DFT results

| crystal | symmetry | system | method | remark | result | measured |
|---|---|---|---|---|---|---|
| SnSi6C3 | Cm | - | DFT-r2SCAN | - | minimum first-shell coordination distance d_min of C 1.693 Å; maximum distance from C to its first-shell neighbors 1.933 Å | - |
| PbCdCl4 | P2/m | - | GLLB-SC | - | calculated E_gap 5.28 eV | - |
| hexagonal lanthanum trichloride | P63/m | - | DFT-PBEsol | - | calculated E_gap 3.80 eV | band gap 7.0 eV |
| TiPbS2Se2 | P3m1 | constrained to the TiSnS2Se2 lattice | optB88-vdW | - | calculated E_gap 0.00 eV | - |
| SnAl | P63/mmc | - | r²SCAN+SOC | - | mean atomic volume 28.8 Å3/atom | - |
| CaF2 | Fm-3m | on the lattice of CdF2 | PBE0 | - | calculated E_gap 10.02 eV | unstrained CaF2 (Fm-3m): band gap 12.0 eV (298 K) |
| ordered Al0.5In0.5N | R-3m | - | DFT-PBEsol | doubtful: it includes the strain energy of another functional's geometry | formation enthalpy -0.48 eV per atom | - |
| Al3BP4 | R3m | constrained to the Al3BAs4 lattice | SCAN | - | mh* (harmonic average over directions) 0.305 m_e | - |
| TaNb2CO2 | Cm | +1.5% uniaxial deformation along [010] | DFT-PBE | - | cell parameter a 7.833 Å; unit cell dimension b 3.013 Å; lattice constant c 5.924 Å; volumetric mass density 9.908 g/cm³; nearest-neighbor distance averaged over all atoms 2.235 Å; minimum first-shell coordination distance d_min of C 2.219 Å | - |
| CoNiSi2 | P4/mmm | - | PET-OMat-S (machine-learned potential) | without LO-TO splitting | maximum zone-center phonon frequency (no LO-TO splitting) 368 cm-1 | - |
| ordered Mg0.5Zn0.5 | P-6m2 | (0001) in-plane biaxial strain of +0.75% | DFT-r2SCAN | - | electronic density of states near the Fermi level (within about 0.2 eV) 0.284 states/eV per atom; ⟨vF⟩ 11.36 10⁵ m/s; E_strained − E_unstrained 0.661 meV per atom; direction-averaged in-plane stress σip (positive for tension) 0.739 GPa | - |
| ordered W0.25Mo0.75S2 | Pm | - | rev-vdW-DF2 | - | formation enthalpy -0.87 eV per atom | - |
| Sm2YCdZn4 | R-3m | -3% uniaxial deformation along [0001] | DFT-PBE | - | magnetic moment per atom 1.50 μB/atom | - |
| Fe5NiSnGe | Amm2 | - | PET-OMat-S (machine-learned potential) | - | bulk modulus B0 118 GPa | - |
| B2 rhodium aluminide | - | - | DFT-r2SCAN | - | mean atomic volume 13.2 Å3/atom | - |
| ordered Ga0.5Al0.5P | P3m1 | P = 2 GPa | DFT-PBE | - | mh* (harmonic average over directions) 0.326 m_e | - |
| ZrO2 (zirconium(IV) oxide) | Pca21 | - | PET-MAD-S 1.6 (machine-learned potential) | - | mean atomic volume 11.4 Å3/atom | volume 11.28 Å³/atom (diffraction) |
| Sb2O3 | P42/mcm | - | rSCAN | doubtful | electronic density of states near the Fermi level (within about 0.2 eV) 0.059 states/eV per atom | - |
| double perovskite LiLa2RuO6 | - | - | vdW-DF2 | - | largest local magnetic moment (spin contribution) 1.807 Bohr magnetons | ordered moment 2.2 μB (for Ru, give or take 0.2, by neutron diffraction) |
| HfSnO4 | Cmmm | at 8 GPa | DFT-r2SCAN | - | mean atomic volume 11.9 Å3/atom | - |
| Ni2Hg3Ge | Fd-3m | - | DFT-PBE | - | formation enthalpy 0.09 eV per atom | - |
| LiAl7 | P-6m2 | - | MACE-MPA-0 (machine-learned potential) | - | min. optical phonon freq. at Γ (imag. as negative) 34.73 cm-1 | - |
| Fe (elemental iron) | Im-3m | ferromagnetic (001) planes stacked antiferromagnetically | rSCAN | - | electronic density of states near the Fermi level (within about 0.4 eV) 1.736 states/eV per atom; largest local magnetic moment (spin contribution) 1.962 Bohr magnetons | Fe (α, Im-3m): ordered moment 2.175 μB (for Fe, 300 K, spin moment) |
| willemite-II Si3N4 | I-43d | at 4 GPa | DFT-PBEsol | - | cell parameter a 6.426 Å; volumetric mass density 3.512 g/cm³; nearest-neighbor distance averaged over all atoms 1.740 Å; minimum distance from Si to any other atom 1.740 Å | Si3N4 (phase not stated) at ambient pressure: density 3.18 g/cm³ (whiskers) |